First-principles data

* PtIrB4 [Pmm2, orthorhombic]: r2SCAN atomic volume 9.8 Å³ per atom
* Zn4Mg5 [I4/mmm, tetragonal], (100) facet, 13.1 Å thick film: BEEF-vdW workfunction 3.79 eV
* Ga3NiCa3 [P-1, triclinic], point defect Fe_{Ni}, 1/4 substitution: HSE06 mean density of states in a window of roughly ±0.4 eV centred on E_F 0.477 states/eV per atom, spin polarisation in the vicinity of the Fermi level 1.47 %, net μ_spin per cell 2.557 Bohr magnetons, largest single-site spin moment (m_max) 3.006 Bohr magnetons
* CoFePBr [Pmm2, orthorhombic], 2D sheet, 4 layers thick: LDA mean density of states in a window of roughly ±0.2 eV centred on E_F 0.699 states/eV per atom
* ordered W0.75Mo0.25S1.25Te0.75 [Pm, monoclinic], point defect N_{S} (site 4 of 5), 1/10 substitution: r²SCAN+D3(BJ) substitution energy E_sub 1.33 eV
* ordered Mg0.5Cd0.5O [Pmmn, orthorhombic]: MACE-MPA-0 (machine-learned potential) wavenumber of the lowest-lying optical phonon at the Brillouin zone centre (negative if imaginary) 88.38 cm-1
* ordered Ti2Sn0.5Si0.5N [P-6m2, hexagonal], point defect C_{N}, 1/8 substitution: HISS mean density of states in a window of roughly ±0.4 eV centred on E_F 0.393 states/eV per atom
* HgAgRbSe2 [C2/m, monoclinic], (010) facet, 8.8 Å thick film: PBEsol ionisation energy 4.23 eV
* Os2B3 [P6_3/mmc, hexagonal], (10-10) facet, 5.1 Å thick film: r2SCAN workfunction 5.20 eV
* InAgAu2 [I-4m2, tetragonal], (100) facet, 6.1 Å thick film: r²SCAN+SOC workfunction 4.49 eV
* HfZr3SiC2 [Cmcm]: r2SCAN atomic volume 16.0 Å³ per atom
* Sr3RhN3 [P63/m]: r²SCAN+SOC mean density of states in a window of roughly ±0.4 eV centred on E_F 0.561 states/eV per atom
* Sn5AgSb4 [Fmmm, orthorhombic], point defect Al_{Sn} (next to 1 Ag and 5 Sb), 1/15 substitution: r2SCAN a-axis length 6.035 Å, cell length b 6.050 Å, lattice parameter c 30.34 Å, mean distance between the dopant and its 6 nearest neighbours 2.926 Å, relative variation of the volume per atom -1.140 %
* wurtzite HgTe [P63mc]: MACE-MPA-0+D3(BJ) (machine-learned potential) atomic volume 35.3 Å³ per atom [observed: HgTe (F-43m): volume = 33.85 Å³/atom (diffraction)]
* Sc4Ni8Pt8ZnAu3 [Fmm2]: r2SCAN volumetric mass density 13.36 g/cc, average nearest-neighbour interatomic distance 2.571 Å, a-axis length 9.667 Å, cell length b 10.58 Å, lattice parameter c 13.94 Å, mean nearest-neighbour (NN) distance of gold for a coordination number of 16 2.979 Å
* Al2Ga2Mg [I4/mmm, tetragonal], (100) facet, 6.2 Å thick film: PET-OMat-S (machine-learned potential) surface formation energy 0.76 J/m^2